Simulation summary

PBE gives Li2MgMnPd4 [R-3m] (-3.6% biaxial strain in the (0001) plane, other dimensions held) a net spin moment of 0.55 μ_B/atom.
PBEsol gives NbMoCo6 [P-6m2, hexagonal] (uniaxially strained by -2.25% along [0001]) an electronic density of states near the Fermi level (within about 0.2 eV) of 1.010 states/eV per atom, a near-E_F spin polarization of 4.35 % and a maximum spin magnetic moment on a single atom of 0.087 μ_B.
PET-OMAD-S+D3(BJ) (machine-learned potential) predicts that PbSnP2 [R3m, rhombohedral] (remark: without LO-TO splitting) has a highest phonon wavenumber at q = 0 (without LO–TO splitting) of 375 cm⁻¹.
EAM (force field) predicts that Co5Pd [R32, rhombohedral] has a cell volume per atom of 11.8 Å^3/atom.
LDA predicts that MgAl2SnO6 [R32, rhombohedral] (at 4 gigapascals) has a direction-averaged hole mass m_h (harmonic mean) of 0.705 mₑ.
PBEsol predicts that Bi2O2Se [I4/mmm, tetragonal] (under uniaxial strain of +4.5% in the [001] direction, other dimensions fixed) has a lowest ω_opt(Γ) (< 0 if imaginary) of 12.32 cm⁻¹.
AM05 predicts that CoCu3 [Cmmm, orthorhombic] has an electronic density of states near the Fermi level (within about 0.2 eV) of 0.701 states/eV per atom, a near-E_F spin polarization of -52.32 % and a maximum spin magnetic moment on a single atom of 1.451 μ_B.
HSE06@PBE gives Fe2P-type BaI2 a theoretical band-gap energy of 3.86 eV.
PBEsol predicts that Zr2Co2In [P4/mbm, tetragonal] (uniaxially strained by +3% along [100]) has a cell length c of 3.225 Å, a ρ of 8.327 g/cm3, a mean nearest-neighbor separation of 2.640 Å, a shortest Zr–X distance (X in the first shell) of 2.626 Å, a distance from Zr to its farthest first-shell neighbor of 2.713 Å and a mean transverse strain ε_trans of -1.036 %. In experiments on unstrained Zr2Co2In (P4/mbm), a = 7.205, c = 3.316 Å (powder, X-ray diffraction).
r2SCAN predicts that Hf3TiNb2N6 [C2/m, monoclinic] (uniaxially strained by +1.5% along [001]) has a cell volume per atom of 11.1 Å^3/atom.
PBEsol gives Ag2PbAsI [P3m1] (-0.75% biaxial strain in the (0001) plane) a lowest ω_opt(Γ) (< 0 if imaginary) of 32.66 cm⁻¹.
MACE-MPA-0 (machine-learned potential) gives MnFeCo3Pd3 [P4mm, tetragonal] (+1.6% biaxial strain in (001), no Poisson relaxation) an E(ε) − E(0) of 6.471 meV/atom and a mean biaxial stress (tension positive) of 4.676 GPa.